DFT results

Within r²SCAN, Pb2Cu2LaCa (space group P-3m1) is found to have an a of 4.643 angstrom, a c-axis length of 7.900 angstrom, a volumetric mass density of 8.113 g/cm³ and an average distance from each atom to its closest neighbor of 2.887 angstrom.

Within HSE06, TaBiBa2O6 (space group C2/m) (-0.75% uniaxial strain parallel to [001]) is found to have an a of 10.42 angstrom, a lattice constant b of 6.057 angstrom, a c-axis length of 6.047 angstrom, a volumetric mass density of 8.079 g/cm³, an average distance from each atom to its closest neighbor of 2.163 angstrom and a shortest bond length from Ta to its first coordination sphere of 1.991 angstrom.

C13H6F3I2N (space group P212121) (under 4 GPa) was studied in HSE06+D3, where its a equals 3.792 angstrom, its lattice constant b equals 13.42 angstrom, its c-axis length equals 22.32 angstrom, its volumetric mass density equals 2.848 g/cm³, its average distance from each atom to its closest neighbor equals 1.280 angstrom and its shortest bond length from I to its first coordination sphere equals 2.048 angstrom. Experiment gives C13H6F3I2N (P212121) a = 4.229, b = 14.112, c = 23.312 Å (120 K, diffraction, on the paper's own axes).

AlPdGd (space group Pnma) was studied in PBEsol, where its a equals 6.911 angstrom, its lattice constant b equals 4.405 angstrom, its c-axis length equals 7.735 angstrom, its volumetric mass density equals 8.198 g/cm³ and its average distance from each atom to its closest neighbor equals 2.666 angstrom. As measured, AlPdGd (Pnma) has a = 6.967, b = 4.448, c = 7.759 Å (295 K, XRD, on the paper's own axes).

Within r²SCAN+D3(BJ), Po3Bi2 (space group R-3m) is found to have an a of 4.499 angstrom, a c-axis length of 31.41 angstrom, a volumetric mass density of 9.456 g/cm³ and an average distance from each atom to its closest neighbor of 3.187 angstrom.

Within r²SCAN, Cu2Pt3Mo (space group P4/mmm) ((001) in-plane biaxial strain of -1%) is found to have an a of 2.740 angstrom, a c-axis length of 11.15 angstrom, a volumetric mass density of 16.03 g/cm³, an average distance from each atom to its closest neighbor of 2.665 angstrom, a shortest bond length from Cu to its first coordination sphere of 2.625 angstrom and a longest Cu bond length in the first coordination shell of 2.740 angstrom.

half-Heusler IrHfSb (space group F-43m) was studied in r²SCAN, where its a equals 6.300 angstrom, its volumetric mass density equals 13.08 g/cm³ and its average distance from each atom to its closest neighbor equals 2.728 angstrom.

NiVO4 (space group Imma) (-1.2% biaxial strain in the (001) plane) was studied in r²SCAN, where its a equals 5.632 angstrom, its lattice constant b equals 6.046 angstrom, its c-axis length equals 6.757 angstrom, its volumetric mass density equals 5.013 g/cm³, its average distance from each atom to its closest neighbor equals 1.771 angstrom and its shortest bond length from Ni to its first coordination sphere equals 1.848 angstrom.

Ti2Ge (space group I4/mcm) was studied in r²SCAN, where its a equals 6.178 angstrom, its c-axis length equals 5.076 angstrom, its volumetric mass density equals 5.772 g/cm³ and its average distance from each atom to its closest neighbor equals 2.616 angstrom.

LaSc3O6 (space group Imm2) was studied in r²SCAN, where its a equals 5.712 angstrom, its lattice constant b equals 8.014 angstrom, its c-axis length equals 5.499 angstrom, its volumetric mass density equals 4.878 g/cm³ and its average distance from each atom to its closest neighbor equals 2.095 angstrom.

Hg3Zn2S2Te3 (space group Imm2) (under 6 GPa) was studied in r²SCAN, where its a equals 3.902 angstrom, its lattice constant b equals 5.600 angstrom, its c-axis length equals 20.11 angstrom, its volumetric mass density equals 8.912 g/cm³, its average distance from each atom to its closest neighbor equals 2.674 angstrom and its average of the 6 shortest interatomic distances from the Zn site equals 2.777 angstrom.

Within HSE06, scheelite-type MoBaO4 is found to have an a of 5.622 angstrom, a c-axis length of 12.78 angstrom, a volumetric mass density of 4.887 g/cm³, an average distance from each atom to its closest neighbor of 1.928 angstrom, a shortest bond length from Ba to its first coordination sphere of 2.761 angstrom and a longest Ba bond length in the first coordination shell of 2.800 angstrom. In experiments on it, a = 5.62, c = 12.82 Å (scheelite, X-ray diffraction) and the density is 4.87 g/cm³ (scheelite, X-ray density, X-ray diffraction).

Zn5Cd3Se4Te4 (space group R3m) was studied in r²SCAN, where its a equals 4.275 angstrom, its c-axis length equals 84.69 angstrom, its volumetric mass density equals 5.539 g/cm³ and its average distance from each atom to its closest neighbor equals 2.575 angstrom.

Within HSE06+D3, SnTiS2Se2 (space group P-3m1) is found to have an a of 3.607 angstrom, a c-axis length of 24.55 angstrom, a volumetric mass density of 4.666 g/cm³ and an average distance from each atom to its closest neighbor of 2.533 angstrom.

Within r²SCAN, Al2Ga2NAs3 (space group P-4m2) ((001) in-plane biaxial strain of +1.5%) is found to have an a of 3.875 angstrom, a c-axis length of 10.54 angstrom, a volumetric mass density of 4.533 g/cm³, an average distance from each atom to its closest neighbor of 2.316 angstrom, a shortest bond length from As to its first coordination sphere of 2.418 angstrom and a longest As bond length in the first coordination shell of 2.430 angstrom.

Within r²SCAN, Cr3V5 (space group P4/mmm) (+2% uniaxial strain parallel to [110]) is found to have an a of 2.913 angstrom, a c-axis length of 11.73 angstrom, a volumetric mass density of 6.855 g/cm³, an average distance from each atom to its closest neighbor of 2.460 angstrom, a shortest bond length from V to its first coordination sphere of 2.447 angstrom and a longest V bond length in the first coordination shell of 3.019 angstrom.

CoNi2Al3 (space group P-3m1) was studied in r²SCAN, where its a equals 4.033 angstrom, its c-axis length equals 4.942 angstrom, its volumetric mass density equals 6.136 g/cm³ and its average distance from each atom to its closest neighbor equals 2.450 angstrom.

Au2Nb (space group P6/mmm) ((0001) in-plane biaxial strain of +3%) was studied in r²SCAN, where its a equals 4.801 angstrom, its c-axis length equals 2.714 angstrom, its volumetric mass density equals 14.92 g/cm³, its average distance from each atom to its closest neighbor equals 2.714 angstrom, its shortest bond length from Nb to its first coordination sphere equals 2.714 angstrom and its longest Nb bond length in the first coordination shell equals 3.086 angstrom. As measured, unstrained Au2Nb (P6/mmm) has a = 4.61, c = 2.72 Å (diffraction).

SnPb2SiP4 (space group I-4) was studied in r²SCAN, where its a equals 6.820 angstrom, its c-axis length equals 8.610 angstrom, its volumetric mass density equals 5.683 g/cm³ and its average distance from each atom to its closest neighbor equals 2.453 angstrom.

Zr2GaB (space group R-3m) was studied in r²SCAN, where its a equals 3.471 angstrom, its c-axis length equals 20.36 angstrom, its volumetric mass density equals 6.164 g/cm³, its average distance from each atom to its closest neighbor equals 2.524 angstrom, its shortest bond length from Zr to its first coordination sphere equals 2.406 angstrom and its longest Zr bond length in the first coordination shell equals 2.406 angstrom.

MoW2Se6 (space group P-6m2) (under 0.5 GPa) was studied in r²SCAN+D3(BJ), where its a equals 3.294 angstrom, its c-axis length equals 19.98 angstrom, its volumetric mass density equals 8.291 g/cm³, its average distance from each atom to its closest neighbor equals 2.527 angstrom, its shortest bond length from Mo to its first coordination sphere equals 2.524 angstrom and its longest Mo bond length in the first coordination shell equals 2.524 angstrom.

Hg3SnSe4 (space group I-42m) was studied in HSE06, where its a equals 6.332 angstrom, its c-axis length equals 12.62 angstrom, its volumetric mass density equals 6.801 g/cm³, its average distance from each atom to its closest neighbor equals 2.715 angstrom, its shortest bond length from Sn to its first coordination sphere equals 2.880 angstrom and its longest Sn bond length in the first coordination shell equals 2.880 angstrom.

Within HSE06, IrNaS2 (space group P-3m1) is found to have an a of 3.625 angstrom, a c-axis length of 6.293 angstrom, a volumetric mass density of 6.477 g/cm³ and an average distance from each atom to its closest neighbor of 2.516 angstrom.

Within r²SCAN, Ca2NiN2 (space group C2/m) (-1% uniaxial strain along [010]) is found to have an a of 10.75 angstrom, a lattice constant b of 4.866 angstrom, a c-axis length of 6.843 angstrom, a volumetric mass density of 3.695 g/cm³, an average distance from each atom to its closest neighbor of 2.044 angstrom and a shortest bond length from Ni to its first coordination sphere of 1.819 angstrom.